Computed values

## Bi4GeSe8Sn, 2D sheet, ε_biax = +4% in plane
BLYP+D3(BJ) results
calculated band gap: 0.00 eV

## Al4NiPt2Rh (space group Imm2)
r²SCAN results
formation energy: -0.94 eV per atom

## GeSe2 (space group I-42d), biaxially strained by +2.4% in the (001) plane
HSE results
calculated smallest direct gap: 2.820 eV
hole mass (harmonic mean over directions): 0.543 m_e
energy relative to the unstrained cell: 1.638 meV/atom
mean in-plane stress, positive in tension: 0.387 GPa
lab value: unstrained GeSe2 (P21/c): band gap = 2.74 eV (at an unstated temperature)

## Au3Cr (space group Pm-3m), biaxially strained by +1% in the (001) plane
GGA-PBEsol results
mean in-plane stress, positive in tension: 1.005 GPa

## OV2 (space group P-3m1)
r²SCAN results
density of states within about 0.2 eV of the Fermi level: 0.660 states/eV per atom
mean Fermi velocity: 2.551 10⁵ m/s

## Nb15Ti (space group Pm-3m), +2.4% equibiaxial strain in (110), other strain components zero
HSE results
calculated band gap: 0.00 eV

## In3Se (space group I4/mmm)
MS1 results
remark: doubtful: it includes the strain energy of another functional's geometry
formation energy: -0.04 eV per atom

## vacancy-ordered double perovskite Cl6Cs2Sn
GGA-PBEsol results
calculated band gap: 2.60 eV
lab value: optical gap = 4.89 eV (powder, diffuse reflectance)

## C10H14O4Pt (space group P-1), -2.4% equibiaxial strain in (001), other strain components zero
HSE06+D3 results
calculated smallest direct gap: 3.694 eV
energy relative to the unstrained cell: 1.951 meV/atom
mean in-plane stress, positive in tension: -0.972 GPa

## Au3Ta5 (space group P4/mmm)
MACE-MPA-0 (machine-learned potential) results
formation energy: -0.05 eV per atom

## Kr (space group Fm-3m), under 8 GPa
r2SCAN+D3(BJ) results
volume: 28.4 Å³ per atom

## Al2CNOSc (space group R-3m)
vdW-DF-cx results
remark: doubtful: the gap is so narrow that the bands may be crossed or inverted
calculated band gap: 0.13 eV